## cubic magnesium silicide, (110) surface, 11.2 Å film
BLYP results
theoretical band gap Eg: 0.28 eV
measured: bulk Mg2Si (antifluorite, Fm-3m): band gap = 0.77 eV (0 K)

## rock-salt strontia, (001) surface, 7.8 Å film
PBE results
theoretical band gap Eg: 2.34 eV
measured: bulk SrO (Fm-3m): band gap = 5.7 eV

## monoclinic AlIn2Ga9N12 (Cm)
HSE06@PBE results
theoretical band gap Eg: 2.75 eV

## chalcopyrite ZGP, (110) surface, 3.9 Å film
PBE results
theoretical band gap Eg: 1.33 eV
measured: bulk ZnGeP2 (chalcopyrite, I-42d): band gap = 2.2 eV (0 K, direct)

## GaSe, sheet
HSE06@PBE results
theoretical band gap Eg: 2.96 eV

## SnGeSi4 (Imm2), (010) surface, 8.0 Å film, hydrogen-capped
HSE06@PBE results
theoretical band gap Eg: 1.51 eV

## trigonal Ga2AlPAs2 (P3m1), (11-20) surface, 8.0 Å film
PBE0@PBE results
theoretical band gap Eg: 2.49 eV

## CsNa2BO3, slab cut parallel to the (100) plane, about 9 Å thick
PBE results
theoretical band gap Eg: 1.65 eV

## cubic BaTiO3 (Pm-3m)
HSE06 results
theoretical band gap Eg: 3.04 eV
measured: band gap = 3.41 eV (thermal gap from high-temperature equilibrium conductivity (above 600 C), conductivity minimum vs PO2)

## trigonal calcium nitride hydride (P-3m1)
HSE06@PBE results
theoretical band gap Eg: 2.82 eV

## pyrite-type ruthenium(IV) oxide, (110) surface, 6.8 Å film
PBE results
theoretical band gap Eg: 0.00 eV
measured: bulk RuO2 (P42/mnm): band gap = 0 eV (a metal, no gap)

## orthorhombic HfTa2C3 (Immm), (001) surface, 14.4 Å film
r2SCAN results
theoretical band gap Eg: 0.00 eV

## monoclinic Mo4S3Te5 (Pm)
HSE06@PBE results
theoretical band gap Eg: 1.02 eV

## monoclinic PbSbS2Br (C2/m), (100) surface, 6.8 Å film
WC results
theoretical band gap Eg: 0.22 eV

## 2H Cu3Al martensite, (100) surface, 8.5 Å film
PBE+D4 results
theoretical band gap Eg: 0.00 eV

## gamma-TaNO, (100) surface, 12.4 Å film
HSE06@PBE results
theoretical band gap Eg: 3.65 eV
measured: bulk TaNO (C2/m): band gap = 2.03 eV (powder, optical)

## chalcopyrite zinc tin antimonide
HSEsol results
theoretical band gap Eg: 0.43 eV
measured: band gap = 0.4 eV (chalcopyrite, 298 K)

## orthorhombic LaPd2As2 (Fmmm)
LAK results
theoretical band gap Eg: 0.00 eV
measured: LaPd2As2 (collapsed 122 structure): band gap = 0 eV (a metal, no gap)

## silicon disulfide, free-standing 2D crystal
HSE06 results
theoretical band gap Eg: 4.61 eV

## orthorhombic TiMoSe4 (Pmma), free-standing 2D crystal, 3 layers
LDA results
theoretical band gap Eg: 0.00 eV

## trigonal Pb2SnSe3 (P-3m1), (11-20) surface, 4.3 Å film
RPBE results
theoretical band gap Eg: 1.30 eV
measured: Pb2SnSe3 (alloy, Fm-3m): band gap = 0.1 eV (film, doped, 2 K, infrared Landau-level magneto-spectroscopy)

## orthorhombic In5P4As (Imm2), (100) surface, 4.2 Å film
HSE06@PBE results
theoretical band gap Eg: 2.37 eV

## trigonal MgZnO2 (P3m1), (11-20) surface, 6.5 Å film
PBEsol+D3(BJ) results
theoretical band gap Eg: 2.32 eV
measured: Mg0.5Zn0.5O (alloy): band gap = 4.5 eV (film)

## trigonal GeSiO4 (P321)
rSCAN results
theoretical band gap Eg: 4.62 eV